At the PET-MAD-S 1.6 (machine-learned potential) level, a neutral Ge vacancy (site 3 of 9) in Ge3Si (space group Cm) (36-atom cell, Ge-rich) shows a formation enthalpy of 3.17 eV.
At the DFT (PBEsol) level, CuMnAl$_{2}$(110) surface (space group P4/mmm) (thickness t = 4.0 Å) shows a density of electronic states g(E) within roughly 0.2 eV on either side of the Fermi level of 0.598 states/eV per atom, a spin polarization around the Fermi energy of -22.64 % and a maximum site-projected spin moment of 2.965 μB.
According to PET-OMat-S (machine-learned potential), ordered GaSb$_{0.25}$As$_{0.75}$ (space group P$\bar{4}$3m) has a bulk elastic modulus of 54 GPa.
At the WC level, Zn replacing Co (7-fold site) in nonacobalt octasulfide (space group I4/mmm) (1 out of 18) shows a density of electronic states g(E) within roughly 0.4 eV on either side of the Fermi level of 0.529 states/eV per atom.
At the PBE+D3(BJ) level, BiSbSTe$_{2}$ (space group R3m) shows an enthalpy of formation of -0.23 eV per atom.
At the DFT (PBE) level, ordered W$_{0.8}$Mo$_{0.2}$(0001) surface (space group R$\bar{3}$m) (thickness t = 13.7 Å) shows a work function of 4.18 eV.
According to DFT (PBEsol), the (110) surface of β-Sn (space group I41/amd) (10.3 Å film) has a density of electronic states g(E) within roughly 0.2 eV on either side of the Fermi level of 0.621 states/eV per atom.
At the r2SCAN+D3(BJ) level, lanthanum oxyiodide (space group P4/nmm) shows a calculated energy gap of 3.78 eV. In experiments on it, the band gap is 4.82 eV (powder, diffuse reflectance).
According to DFT (PBE), GaInSc$_{4}$Y$_{2}$N$_{8}$ (space group Fmm2) (remark: doubtful: it includes the strain energy of another functional's geometry) has an energy of mixing ΔE$_{mix}$ (reference states: YSc$_{2}$InN$_{4}$ and YSc$_{2}$GaN$_{4}$, both in space group Pmm2) of -3.099 meV atom⁻¹.
At the PET-MAD-S 1.6+D3(BJ) (machine-learned potential) level, a sheet of rhombohedral antimony(III) selenide (3L) shows a cleavage energy of 0.37 J m-2.
According to DFT (PBEsol), neutral H in an interstitial position in CsCl-type ruthenium aluminide (periodic cell with 32 atoms) has a maximum host-atom displacement of 0.111 angstrom.
According to PBE+D3(BJ), a sheet of VHf$_{2}$S$_{6}$ (space group C2/m) (2L) has a cleavage energy of 0.45 J m-2.
At the DFT (PBE) level, a sheet of ordered WS$_{0.5}$Se$_{1.5}$ (space group P2/m) (2L) (remark: doubtful) shows an electron band mass of 0.55 m₀.
At the r2SCAN+rVV10 level, delafossite PdCoO2 (space group R-3m) shows a density of electronic states g(E) within roughly 0.4 eV on either side of the Fermi level of 0.171 states/eV per atom.
At the DFT (PBE) level, B2 AuLu(110) surface (space group Pm$\bar{3}$m) (thickness t = 10.0 Å) shows a density of electronic states g(E) within roughly 0.2 eV on either side of the Fermi level of 0.706 states/eV per atom.
At the DFT (PBE) level, AlGa$_{4}$P$_{3}$Sb$_{2}$ (space group Cm) (remark: doubtful) shows a hole conductivity effective mass (directional harmonic mean) of 0.124 m₀.